Simulation summary

PBEsol ΔSCF, scaled to measurement run on Lu3Ba4NaH6O6 in P21/c, #14, site: Lu1 finished: estimated energy of the first Ce³⁺ 4f–5d absorption band = 1.45 eV
r2SCAN meta-GGA run on scandium zirconium carbide (ScZrC) in R-3m, #166 finished: incompressibility = 110 GPa
r2SCAN meta-GGA run on titanium oxide (Ti3O) in Pmma, #51 finished: ΔHf = -1.53 eV atom⁻¹
r²SCAN+rVV10 run on Sc9Ba17Li9KGe12Si6 in Pmm2, #25 finished: average energy of a set of vacancies = 1.73 eV
r2SCAN meta-GGA run on RbF (rubidium fluoride) in P63/mmc, #194 finished: high-frequency dielectric constant ε∞ (r2SCAN) = 1.83; vs measured: RbF (Fm-3m): electronic permittivity 1.96 (square of refractive index)
r2SCAN meta-GGA run on Sc2Hf3N5 in I4/mmm finished: mean atomic volume = 11.5 Å3/atom
r2SCAN meta-GGA run on Ba4Ru3O10 in Cmce, neutral O vacancy finished: change in total supercell magnetisation on introducing a vacancy = 0.00 μB
RPBE run on Mn2FeAu2 intermetallic in I4/mmm, #139, (001) surface plane (remark: relaxed again to a c axis 13% longer than its try's) finished: Ead of O using RPBE = 2.10 eV
r²SCAN+rVV10 run on NiIrGe2 in P21/m, (001) surface, no spin finished: work function = 4.70 eV
r²SCAN+rVV10 run on In7AsP6 in R3, #146 finished: shallow-donor binding energy in the hydrogenic effective-mass approximation = 5.6 meV, effective Bohr radius of a hydrogenic donor = 100.1 Å, static dielectric constant for point-charge screening = 12.9
r²SCAN+rVV10 run on Cd2TeS in R3m, #160 finished: mean atomic volume = 29.6 Å3/atom
r²SCAN+rVV10 run on Ti3Te2S4 in R-3m, #166, (0001) surface plane finished: work function = 5.76 eV
r²SCAN, against HSE06's band edges run on GaZn2PN4 in I-4, #82, Cu substitutional on Ga finished: donor ionization energy = 3.08 eV, energy depth of the deepest Cu-related level = 1.55 eV, acceptor energy level EA measured from the top of the valence band = 1.55 eV
r2SCAN meta-GGA run on Hf5RhGa2 in I4/mcm finished: ΔHf = -0.51 eV atom⁻¹
DFT (PBEsol) run on aluminum molybdenum nitride (Al5Mo7N14) in Cmcm, #63 finished: incompressibility = 285 GPa
r2SCAN meta-GGA run on Mg9PtAu8Sn9 intermetallic in I-4m2, #119 finished: magnetic moment per atom = 0.00 μB/atom